Within r²SCAN+DMFT at 600 K with a fixed double counting, paramagnetic, Mn8Ge [Fmmm] is found to have a calculated paramagnetic-phase band gap from dynamical mean-field theory of 0.0 eV, a maximum DMFT instantaneous local moment √⟨m_z²⟩ of 3.48 μ_B and a largest long-time local moment (z component, paramagnetic DMFT) of 3.23 μ_B.

Within r²SCANh, Mn2SrAs2 [I4/mmm] is found to have a calculated band-gap energy of 1.2 eV.

Sc4SbS3 [Cmmm] was studied in r2SCAN, where its crystal density equals 4.22 g/cm³, its signed distance to the hull of all other phases (positive above) equals 79 meV/atom, its crystal binding energy relative to isolated atoms equals 5.24 eV atom⁻¹ and its density of states at the Fermi energy equals 0.48 per eV per atom.

Within PBEsol+DMFT at 600 K, paramagnetic, Mn3TeO6 [R-3] is found to have a maximum DMFT instantaneous local moment √⟨m_z²⟩ of 4.87 μ_B, a largest long-time local moment (z component, paramagnetic DMFT) of 4.85 μ_B and a DMFT band gap in the paramagnetic phase of 2.74 eV. As measured, Mn3TeO6 (R-3) has an optical gap of 2.6 eV (from a plot for an indirect gap, at room temperature, by diffuse reflectance, on a powder).

Within r²SCAN+U, MoCuO4-III is found to have a G of 54 GPa and a modulus of elasticity in tension of 139 GPa.

L10 ZnPd was studied in r²SCAN+rVV10, where its formation energy per atom equals -0.6 eV atom⁻¹.

Within r2SCAN, the (10-11) surface plane of CaAs2O6 [P-31m] is found to have a γ_surf of 0.9 J/m^2.

Co5Fe3 [Cmmm] was studied in OFR2, where its largest atom-resolved magnetic moment equals 2.81 μ_B, its Js equals 2.26 T, its magnitude of the spin polarization at the Fermi level equals 63 % and its energy of the lowest non-ferromagnetic order relative to the ferromagnetic state equals 160 meV per magnetic atom.